## L12 LaPb3
PET-OMAD-S (machine-learned potential) results
formation energy: -0.37 eV per atom
experiment: formation enthalpy -229 kJ/mol (give or take 0.022, at 300 K, by direct isoperibol calorimetry)

## Sb2Te3 (space group R-3m), neutral V_Te defect (6-fold site), 35-atom cell
PBE+D3(BJ) results
mean outward shift of the defect site's first shell of neighbours: -0.155 Å
largest shift of a host atom: 0.188 Å

## Cd2Zn4S3Te3 (space group Cm), neutral V_Cd defect (next to 2 S and 2 Te), 36-atom cell, from the pure elements
DFT-PBEsol results
remark: doubtful: it includes the strain energy of another functional's geometry
formation energy: 2.02 eV

## WMo2S2Se4 (space group Cm), two-dimensional (2D) nanosheet, 1 layer
optB88-vdW results
electron effective mass: 0.60 electron masses

## ZrMoN2 (space group P-6m2), (11-20) surface, 7.3 Å film
PET-MAD-S 1.6 (machine-learned potential) results
surface energy: 2.38 J/m²

## Ga4PAsSb2 (space group P3m1)
hybrid DFT (HSE06) results
remark: doubtful: the step to a band edge, which was taken from another method's bands, may not hold here
computed gap between filled and empty levels: 0.000 eV

## Zn3TeO2 (space group Cmc21)
PBE+D2 results
remark: doubtful: it includes the strain energy of another functional's geometry
formation energy: -1.02 eV per atom

## In3AlO6 (space group R3), neutral V_In defect (site 2 of 3), 40-atom cell
DFT (LDA) results
net spin moment of the cell: 2.999 μB
largest spin moment on one atom: 0.361 μB

## Sc4As3P (space group Pm-3m)
PET-OMat-S (machine-learned potential) results
volume: 20.2 Å³ per atom

## Fe2PBr (space group P4mm), two-dimensional (2D) nanosheet, 1 layer
MACE-MPA-0 (machine-learned potential) results
remark: doubtful: it includes the strain energy of another functional's geometry
formation energy: -0.05 eV per atom

## BiInSe2Te (space group R3m), sheet, 3 layers
PBE+D3(BJ) results
mean distance to the nearest neighbour: 2.851 Å
height between the outermost atoms: 25.99 Å
mean spacing of the layers: 9.506 Å

## SrAl4 (space group I4/mmm), Cs_Sr defect, 1 in 5
PET-OMat-S (machine-learned potential) results
substitution energy: 2.11 eV

## Ag3SbSe3 (space group R3c)
DFT-PBE results
hole mass (harmonic mean over directions): 0.414 m_e

## ZnO (space group F-43m), neutral V_O defect, 32-atom cell
DFT-PBE results
mean outward shift of the defect site's first shell of neighbours: -0.169 Å
largest shift of a host atom: 0.169 Å

## SnS2(001) (space group Fd-3m), 7.8 Å film
DFT-PBE results
ionization energy: 5.77 eV
experiment: SnS2 (2H polytype, hexagonal layered, P-3m1): ionisation energy 6.44 eV (single crystal, (001) face, 300 K, XPS valence band and secondary electron cut-off)

## Ga3PAsSb(11-20) (space group P3m1), 6.1 Å film
DFT-PBEsol results
surface energy: 0.65 J/m²